First-principles data

* MnNi (P4/mmm): AM05 (remark: in its own antiferromagnetic order) net magnetic moment 0.00 μB per atom
* Tl2O (R-3m, no. 166): DFT-PBE lattice constant a 3.622 Å, lattice constant c 39.969 Å [lab value: a = 3.516, c = 37.84 Å (anti-CdI2 polytype, rhombohedral)]
* Bi2Cs3Br9 perovskite, geometry: r2SCAN-rVV10: B3LYP calculated band gap 3.53 eV [lab value: band gap 2.54 eV (undoped)]
* chalcopyrite AlCuTe2, geometry: r2SCAN-rVV10: B3LYP calculated least direct gap 2.56 eV [lab value: band gap 2.06 eV]
* Na3AlF6 (P21/c): r2SCAN+D4 volume 11.4 Å³ per atom [lab value: volume 11.75 Å³/atom (diffraction)]
* YB4 (P4/mbm, no. 127): SCAN lattice constant a 7.084 Å, lattice constant c 4.015 Å [lab value: a = 7.086, c = 4.012 Å (tetragonal)]
* LBO (LiB3O5) (Pna21): MACE-MPA-0 (a learned potential that was trained on PBE), at its own relaxed structure and not DFT's formation energy -2.38 eV per atom [lab value: formation enthalpy -1113.7 kcal/mol for Li2B6O10 (polycrystal, 298 K, solution calorimetry)]
* CuCsS6 (P-1, no. 2): MS2 calculated least direct gap 1.46 eV [lab value: band gap 2.2 eV]
* CsCl-type CuY: HSE06+D3 volume 19.9 Å³ per atom
* karrooite (Ti2MgO5), with r2SCAN cell and atomic positions: PBEsol-1/2 calculated least direct gap 4.50 eV [lab value: band gap 3.4 eV (pseudobrookite)]
* ThOSe (P4/nmm, no. 129): AM05 lattice constant a 3.997 Å, lattice constant c 7.004 Å [lab value: a = 4.018, c = 7.02 Å (single crystal, 100 K, single-crystal X-ray diffraction)]
* Au3Hf (Pmmn, no. 59): LAK formation energy -0.38 eV per atom